Simulation summary

LAK gives MoVS4 (P-3m1) (+1% uniaxial strain along [1-100], other dimensions held) a net moment of 0.16 μB/atom.
PBE gives t-LaVO4 (ε_biax = +2% in the (100) plane) a calculated smallest direct gap of 2.944 eV.
r2SCAN predicts that Ti6GaPb (P-6m2) (uniaxially strained by +1% along [11-20]) has an energy relative to the unstrained cell of 0.209 meV/atom and a uniaxial stress, positive in tension of 0.506 GPa.
PBE predicts that LaScAl2O6 (I-42m) (remark: doubtful: it includes the strain energy of another functional's geometry) has an energy of formation of -3.13 eV/atom.
r²SCAN+rVV10 gives a sheet of ordered GeSe0.5Te0.5 (in-plane uniaxial ε = +1%, ⊥ shortest lattice translation) a transverse strain in the plane of -0.400 %.
MACE-MPA-0 (machine-learned potential) predicts that CeB6 (Pm-3m) has a shear modulus (Hill average) of 83.54 GPa, a Young's modulus (Hill average) of 217.9 GPa, an elastic constant C11 of 392.9 GPa, an elastic constant C12 of 81.79 GPa, an elastic constant C44 of 53.63 GPa and a Poisson's ratio (Hill average) of 0.304. In experiments on it, the C11 is 473 GPa (experiment of Lüthi et al. 1984), the C12 is 16 GPa (CsCl-type) and the C44 is 81 GPa (CsCl-type).
PW91 predicts that VSnS4 (Cmmm) has a net moment of 0.18 μB/atom.
r2SCAN predicts that a sheet of CdNiTiTe4 has a net moment of 0.28 μB/atom.
SevenNet-l3i5 (machine-learned potential) gives ScLuAl2O6 (P-3m1) (remark: without LO-TO splitting) a top optical phonon of 745 cm-1.
HSE06@PBE gives a sheet of ordered In0.75Ga0.25Te a calculated band gap of 1.82 eV.
LDA+SOC gives Rb (Im-3m) a density of states within about 0.2 eV of the Fermi level of 0.909 states/eV per atom and a mean Fermi velocity of 7.174 10⁵ m/s.
PBEsol predicts that ThCu2Ge2 (I4/mmm) (remark: without LO-TO splitting) has a top optical phonon of 252 cm-1.
PBE+D3(BJ) predicts that ordered GaSe0.75S0.25 (P3m1) (remark: without LO-TO splitting) has a top optical phonon of 324 cm-1. As measured, GaSe0.75S0.25 (alloy, P-6m2) has a highest zone-centre phonon of 324.9 cm⁻¹ (300 K, Raman scattering).
PET-OMat-S (machine-learned potential) predicts that Li2La2PbSi2 (Cmc21) has a bulk modulus of 54 GPa.
PBEsol predicts that AgIn2Sn2 (Fmm2) has a volume of 24.0 Å³/atom.
MACE-MPA-0 (machine-learned potential) predicts that ordered Sn0.5Si0.5O2 (P2) (+2.4% biaxial strain parallel to (100), zero out-of-plane strain) has an energy relative to the unstrained cell of 3.822 meV/atom and a mean in-plane stress, positive in tension of 1.655 GPa.